Computed values

Within PET-OMAD-S (machine-learned potential), argutite (germanium(IV) oxide) is found to have a single-crystal elastic constant C44 of 145.6 GPa, a Poisson's ratio (Hill) of 0.262, an aggregate compressional wave velocity VP of 8.061 km s⁻¹, a transverse sound velocity vt of the polycrystalline aggregate of 4.577 km s⁻¹ and a Debye temperature (elastic) of 717.5 K. When it is measured, the C44 is 161.5 GPa (rutile structure, 298 K), the Poisson's ratio is 0.256 (rutile, 293 K, Hill average of single-crystal elastic constants, ultrasonic pulse), the longitudinal speed of sound is 8.56 km/s (rutile, 298 K), the transverse speed of sound is 4.85 km/s (rutile, polycrystal) and the Debye temperature is 870 K (tetragonal).
chalcopyrite ZnSnAs2 (I-42d) was studied in PBEsol, where its single-crystal elastic constant C44 equals 42.16 GPa, its Poisson's ratio (Hill) equals 0.277, its aggregate compressional wave velocity VP equals 4.328 km s⁻¹, its transverse sound velocity vt of the polycrystalline aggregate equals 2.405 km s⁻¹ and its Debye temperature (elastic) equals 272.5 K. Experiment gives it a transverse speed of sound of 2.49 km/s and a Debye temperature of 271 K (chalcopyrite).
rock-salt titanium(III) nitride (No. 225) was studied in LDA, where its single-crystal elastic constant C44 equals 177.9 GPa, its Poisson's ratio (Hill) equals 0.228, its aggregate compressional wave velocity VP equals 10.35 km s⁻¹, its transverse sound velocity vt of the polycrystalline aggregate equals 6.143 km s⁻¹ and its Debye temperature (elastic) equals 970.4 K. Experiment gives it a C44 of 163 GPa (cubic), a Poisson's ratio of 0.222 (ceramic, hot isostatically pressed at 180 MPa, about 99.3% dense, vibrating discs), a longitudinal speed of sound of 9.4 km/s (Brillouin scattering), a transverse speed of sound of 5.72 km/s (Brillouin scattering) and a Debye temperature of 650 K.
Within PET-OMat-S (machine-learned potential), MoNTi (No. 109) is found to have a single-crystal elastic constant C44 of 72.76 GPa, a Poisson's ratio (Hill) of 0.336, an aggregate compressional wave velocity VP of 6.578 km s⁻¹, a transverse sound velocity vt of the polycrystalline aggregate of 3.272 km s⁻¹ and a Debye temperature (elastic) of 472.6 K.
3C-gallium monophosphide was studied in PBEsol, where its single-crystal elastic constant C44 equals 67.35 GPa, its Poisson's ratio (Hill) equals 0.242, its estimated Vickers hardness (empirical correlation) equals 8.007 GPa, its aggregate compressional wave velocity VP equals 6.119 km s⁻¹, its transverse sound velocity vt of the polycrystalline aggregate equals 3.571 km s⁻¹ and its Debye temperature (elastic) equals 433.6 K. Experiment gives it a C44 of 70.5 GPa (single crystal, 298 K), a Poisson's ratio of 0.244 (isotropic average of measured elastic constants), a Knoop hardness of 945 kgf/mm² (zincblende), a longitudinal speed of sound of 6.3 km/s, a transverse speed of sound of 3.75 km/s and a Debye temperature of 468 K (zincblende).
GaB2P3 (P3m1) was studied in PBE, where its single-crystal elastic constant C44 equals 75.82 GPa, its Poisson's ratio (Hill) equals 0.208, its estimated Vickers hardness (empirical correlation) equals 12.61 GPa, its aggregate compressional wave velocity VP equals 8.083 km s⁻¹, its transverse sound velocity vt of the polycrystalline aggregate equals 4.905 km s⁻¹ and its Debye temperature (elastic) equals 658.9 K.
Within PET-OMAD-S (machine-learned potential), CdHgS2 (No. 160) is found to have a single-crystal elastic constant C44 of 13.65 GPa, a Poisson's ratio (Hill) of 0.380, an aggregate compressional wave velocity VP of 3.578 km s⁻¹, a transverse sound velocity vt of the polycrystalline aggregate of 1.572 km s⁻¹ and a Debye temperature (elastic) of 180.7 K.
Within PBEsol, cubic zirconium(IV) carbide (at 6 gigapascals) is found to have a single-crystal elastic constant C44 of 159.5 GPa, a Poisson's ratio (Hill) of 0.218, an aggregate compressional wave velocity VP of 8.532 km s⁻¹, a transverse sound velocity vt of the polycrystalline aggregate of 5.124 km s⁻¹ and a Debye temperature (elastic) of 728.3 K. In the lab, ZrC (Fm-3m) at ambient pressure shows a longitudinal speed of sound of 8.24 km/s (298 K) and a Debye temperature of 587 K (diffraction). In the lab, ZrC (cubic, Fm-3m) at ambient pressure shows a C44 of 159.3 GPa (single crystal, 298 K) and a Poisson's ratio of 0.19.
Within PET-OMAD-S (machine-learned potential), BLuSe3 (No. 167) is found to have a single-crystal elastic constant C44 of 23.76 GPa, a Poisson's ratio (Hill) of 0.330, an aggregate compressional wave velocity VP of 3.809 km s⁻¹, a transverse sound velocity vt of the polycrystalline aggregate of 1.918 km s⁻¹ and a Debye temperature (elastic) of 222.9 K.
WTa2Pt (P4/mmm) was studied in EAM (force field) (remark: doubtful: it relaxed to a cell whose proportions differ from the given one's by over 8%), where its single-crystal elastic constant C44 equals 91.39 GPa, its Poisson's ratio (Hill) equals 0.347, its aggregate compressional wave velocity VP equals 4.095 km s⁻¹, its transverse sound velocity vt of the polycrystalline aggregate equals 1.983 km s⁻¹ and its Debye temperature (elastic) equals 257.3 K.
Within PBEsol, Ir3Si (No. 221) is found to have a single-crystal elastic constant C44 of 187.6 GPa, a direction-averaged Drude plasma frequency of 5.161 eV, an orientation-averaged ρλ product of 8.386 10⁻¹⁶ Ω m², a Poisson's ratio (Hill) of 0.302, an aggregate compressional wave velocity VP of 5.370 km s⁻¹ and a transverse sound velocity vt of the polycrystalline aggregate of 2.860 km s⁻¹.
Within PET-OMAD-S (machine-learned potential), Te2TlY (No. 166) is found to have a single-crystal elastic constant C44 of 27.87 GPa, a Poisson's ratio (Hill) of 0.259, an aggregate compressional wave velocity VP of 3.000 km s⁻¹, a transverse sound velocity vt of the polycrystalline aggregate of 1.710 km s⁻¹ and a Debye temperature (elastic) of 176.6 K.
Within PET-OMat-S (machine-learned potential), Al3PAs2 (I-4m2) is found to have a single-crystal elastic constant C44 of 53.36 GPa, a Poisson's ratio (Hill) of 0.258, an estimated Vickers hardness (empirical correlation) of 6.283 GPa, an aggregate compressional wave velocity VP of 6.307 km s⁻¹, a transverse sound velocity vt of the polycrystalline aggregate of 3.604 km s⁻¹ and a Debye temperature (elastic) of 421.6 K.
Within PBEsol, zinc-blende CdSe (F-43m) is found to have a single-crystal elastic constant C44 of 22.42 GPa, a Poisson's ratio (Hill) of 0.366, an aggregate compressional wave velocity VP of 3.593 km s⁻¹, a transverse sound velocity vt of the polycrystalline aggregate of 1.652 km s⁻¹ and a Debye temperature (elastic) of 182.0 K. Measurements on CdSe (P63mc) find a Poisson's ratio of 0.38 (polycrystal, 295 K, from pulse-echo speeds of sound), a longitudinal speed of sound of 3.57 km/s (single crystal, low temperature, resonant Brillouin scattering), a transverse speed of sound of 1.54 km/s (single crystal, 300 K, piezoelectrically active shear mode) and a Debye temperature of 182 K.
Within PET-OMAD-S (machine-learned potential), RuCu (P-6m2) is found to have a single-crystal elastic constant C44 of 73.16 GPa, a Poisson's ratio (Hill) of 0.356, an aggregate compressional wave velocity VP of 5.460 km s⁻¹, a transverse sound velocity vt of the polycrystalline aggregate of 2.583 km s⁻¹ and a Debye temperature (elastic) of 371.5 K.
Ag2AuIn (No. 164) was studied in PET-MAD-S 1.6 (machine-learned potential), where its single-crystal elastic constant C44 equals 34.58 GPa, its Poisson's ratio (Hill) equals 0.381, its aggregate compressional wave velocity VP equals 3.103 km s⁻¹, its transverse sound velocity vt of the polycrystalline aggregate equals 1.362 km s⁻¹ and its Debye temperature (elastic) equals 172.2 K.
B2 BePd was studied in PBEsol, where its single-crystal elastic constant C44 equals 89.67 GPa, its Poisson's ratio (Hill) equals 0.334, its aggregate compressional wave velocity VP equals 5.744 km s⁻¹, its transverse sound velocity vt of the polycrystalline aggregate equals 2.867 km s⁻¹ and its Debye temperature (elastic) equals 431.1 K.
Within PET-OMAD-S (machine-learned potential), Ga3P2N (P3m1) is found to have a single-crystal elastic constant C44 of 44.22 GPa, a Poisson's ratio (Hill) of 0.283, an estimated Vickers hardness (empirical correlation) of 7.364 GPa, an aggregate compressional wave velocity VP of 5.897 km s⁻¹, a transverse sound velocity vt of the polycrystalline aggregate of 3.244 km s⁻¹ and a Debye temperature (elastic) of 418.4 K.
scheelite-type BaWO4 (I41/a) was studied in PET-OMAD-S (machine-learned potential), where its single-crystal elastic constant C44 equals 26.12 GPa, its Poisson's ratio (Hill) equals 0.321, its aggregate compressional wave velocity VP equals 3.799 km s⁻¹, its transverse sound velocity vt of the polycrystalline aggregate equals 1.949 km s⁻¹ and its Debye temperature (elastic) equals 255.1 K.
β-sodium azide (R-3m before relaxation) was studied in PET-OMat-S (machine-learned potential), where its single-crystal elastic constant C44 equals 2.85 GPa and its Poisson's ratio (Hill) equals 0.352.
Within PBEsol, BaAlSiH (P3m1) is found to have a single-crystal elastic constant C44 of 44.49 GPa, a highest Gamma-point phonon wavenumber of the calculated cell of 1235 cm⁻¹, a Poisson's ratio (Hill) of 0.194, an aggregate compressional wave velocity VP of 5.245 km s⁻¹, a transverse sound velocity vt of the polycrystalline aggregate of 3.233 km s⁻¹ and a Debye temperature (elastic) of 388.9 K.
Within PET-OMAD-S (machine-learned potential), CaP2Ru2 (No. 139) is found to have a single-crystal elastic constant C44 of 72.60 GPa, a Poisson's ratio (Hill) of 0.212, an aggregate compressional wave velocity VP of 5.842 km s⁻¹, a transverse sound velocity vt of the polycrystalline aggregate of 3.531 km s⁻¹ and a Debye temperature (elastic) of 464.9 K.
MgCdTe2 (P3m1) was studied in PET-OMAD-S (machine-learned potential), where its single-crystal elastic constant C44 equals 10.48 GPa, its Poisson's ratio (Hill) equals 0.355, its aggregate compressional wave velocity VP equals 3.343 km s⁻¹, its transverse sound velocity vt of the polycrystalline aggregate equals 1.584 km s⁻¹ and its Debye temperature (elastic) equals 164.1 K.
Within PET-OMAD-S (machine-learned potential), 2H-CuInO2 (P63/mmc) is found to have a single-crystal elastic constant C44 of 11.60 GPa, a Poisson's ratio (Hill) of 0.390, an aggregate compressional wave velocity VP of 5.219 km s⁻¹, a transverse sound velocity vt of the polycrystalline aggregate of 2.219 km s⁻¹ and a Debye temperature (elastic) of 312.4 K.
CN2NbW2 (No. 156) was studied in PET-OMat-S (machine-learned potential), where its single-crystal elastic constant C44 equals 163.8 GPa, its Poisson's ratio (Hill) equals 0.258, its aggregate compressional wave velocity VP equals 6.831 km s⁻¹, its transverse sound velocity vt of the polycrystalline aggregate equals 3.904 km s⁻¹ and its Debye temperature (elastic) equals 585.4 K.
Within SevenNet-l3i5 (machine-learned potential), WNb2CN2 (P-6m2) is found to have a single-crystal elastic constant C44 of 39.74 GPa, a Poisson's ratio (Hill) of 0.372, an aggregate compressional wave velocity VP of 5.879 km s⁻¹, a transverse sound velocity vt of the polycrystalline aggregate of 2.654 km s⁻¹ and a Debye temperature (elastic) of 399.0 K.
VZrTiN3 (I4mm) was studied in SevenNet-0 (machine-learned potential), where its single-crystal elastic constant C44 equals 66.03 GPa, its Poisson's ratio (Hill) equals 0.333, its aggregate compressional wave velocity VP equals 7.817 km s⁻¹, its transverse sound velocity vt of the polycrystalline aggregate equals 3.910 km s⁻¹ and its Debye temperature (elastic) equals 598.4 K.
Within PBEsol, HgY (No. 221) is found to have a single-crystal elastic constant C44 of 39.05 GPa, a Poisson's ratio (Hill) of 0.335, an aggregate compressional wave velocity VP of 3.377 km s⁻¹, a transverse sound velocity vt of the polycrystalline aggregate of 1.682 km s⁻¹ and a Debye temperature (elastic) of 193.1 K.
Within PET-OMAD-S (machine-learned potential), tetragonal molybdenum monoboride is found to have a single-crystal elastic constant C44 of 184.4 GPa, a Poisson's ratio (Hill) of 0.243, an aggregate compressional wave velocity VP of 7.696 km s⁻¹, a transverse sound velocity vt of the polycrystalline aggregate of 4.484 km s⁻¹ and a Debye temperature (elastic) of 683.6 K. In the lab, MoB (phase not stated) shows a Debye temperature of 553 K (calorimetric, low-temperature specific heat).
CMoN2Ti2 (No. 107) was studied in PET-OMat-S (machine-learned potential), where its single-crystal elastic constant C44 equals 110.7 GPa, its Poisson's ratio (Hill) equals 0.276, its aggregate compressional wave velocity VP equals 8.521 km s⁻¹, its transverse sound velocity vt of the polycrystalline aggregate equals 4.741 km s⁻¹ and its Debye temperature (elastic) equals 729.6 K.
NbMoGe4 (P4/mmm) was studied in PET-OMat-S (machine-learned potential), where its single-crystal elastic constant C44 equals 121.4 GPa, its Poisson's ratio (Hill) equals 0.196, its aggregate compressional wave velocity VP equals 5.807 km s⁻¹, its transverse sound velocity vt of the polycrystalline aggregate equals 3.570 km s⁻¹ and its Debye temperature (elastic) equals 465.5 K.
IO3Rb (No. 160) was studied in PBEsol, where its single-crystal elastic constant C44 equals 18.59 GPa, its highest Gamma-point phonon wavenumber of the calculated cell equals 758.3 cm⁻¹, its Poisson's ratio (Hill) equals 0.229, its aggregate compressional wave velocity VP equals 3.273 km s⁻¹, its transverse sound velocity vt of the polycrystalline aggregate equals 1.941 km s⁻¹ and its Debye temperature (elastic) equals 244.9 K.